Computed values

Formula	Space group	Case	Method	Remark	Result	experiment
VFe2O5	C2/c	-	PBE+U	-	site magnetic moment (max.) 3.88 Bohr magnetons; magnetization 0.00 T; FM stabilisation energy against the most favourable competing order -86 meV per magnetic atom	-
MnNi2I2	P-3m1	-	r2SCAN+rVV10	-	ΔEf 0.01 eV/atom	-
RuCrSr2O6	R-3	-	PBE+U	-	cell volume per atom 12.1 A^3/atom	-
double perovskite YNaCs2Br6	-	-	G0W0 with spin-orbit coupling	-	theoretical bandgap 7.05 eV	-
HoAlO3	Pnma	-	HSE	-	density ρ 7.94 g/cm^3; formation energy with respect to competing phases 3 meV/atom	-
MnLi2TeO6	R3	-	r2SCAN+U	-	density ρ 4.69 g/cm^3; formation energy with respect to competing phases 6 meV/atom	-
KMnCr2Te3	P21/m	-	GGA-PBE	-	theoretical direct band gap 0.24 eV	-
Ni8MnY3	R-3m	-	r²SCAN	-	site magnetic moment (max.) 3.46 Bohr magnetons; magnetization 0.35 T; magnitude of the spin polarisation P at the Fermi energy 57 %; FM stabilisation energy against the most favourable competing order 31 meV per magnetic atom	-
Pd2FeNaO6	P2_1/m	-	r2SCAN+U	-	ΔEf -1.04 eV/atom	-
Ti3Fe5O12	P1	-	r2SCAN+U	the magnetic order is undecided	site magnetic moment (max.) 3.88 Bohr magnetons; magnetization 0.22 T; FM stabilisation energy against the most favourable competing order -42 meV per magnetic atom	-
BaCs4S3	Pm	no spin	r²SCAN	-	cell volume per atom 41.9 A^3/atom	-
Cu3LiBrCl3	R3m	-	r2SCAN+rVV10	-	density ρ 4.00 g/cm^3; formation energy with respect to competing phases 32 meV/atom; cohesion energy 3.31 eV/atom	-
Th2CsSe6	Immm	-	r2SCAN+rVV10	-	cell volume per atom 31.2 A^3/atom	-
Hg3Mg5	P6_3/mcm	-	GGA-PBE	-	net spin moment 0.00 μ_B/atom	-
In2Ba3P4	C2/c	-	r2SCAN+rVV10	-	density ρ 4.72 g/cm^3; formation energy with respect to competing phases -24 meV/atom; cohesion energy 3.93 eV/atom	-
MnCd4Se5	I-4	-	r2SCAN+rVV10	-	cell volume per atom 27.6 A^3/atom	-
ScLi3Cl6	C2/m	-	r²SCAN	-	ΔEf -2.21 eV/atom	-
Mn4BaKP4	P4/mmm	-	r²SCAN	-	density ρ 4.10 g/cm^3; formation energy with respect to competing phases 7 meV/atom; cohesion energy 3.79 eV/atom; density of states at the Fermi level 0.29 per eV per atom	-
CdXe2Br2	P-3m1	-	r2SCAN+rVV10	-	cell volume per atom 38.3 A^3/atom	-
BaAgN	P4_2/mmc	-	HSE	-	ΔEf -0.11 eV/atom	-
Fe2RbCl2F5	P2_1/m	-	r2SCAN+rVV10	-	ΔEf -2.32 eV/atom	-
LiMnCo2	Fm-3m	-	r²SCAN	-	ΔEf 0.27 eV/atom	-
PbF4	P6222	-	r²SCAN	-	cell volume per atom 12.9 A^3/atom	PbF4 (I4/mmm): volume 14.48 Å³/atom (diffraction)
CsSnBr3	P4/mbm	-	r2SCAN+rVV10	-	cell volume per atom 38.0 A^3/atom	-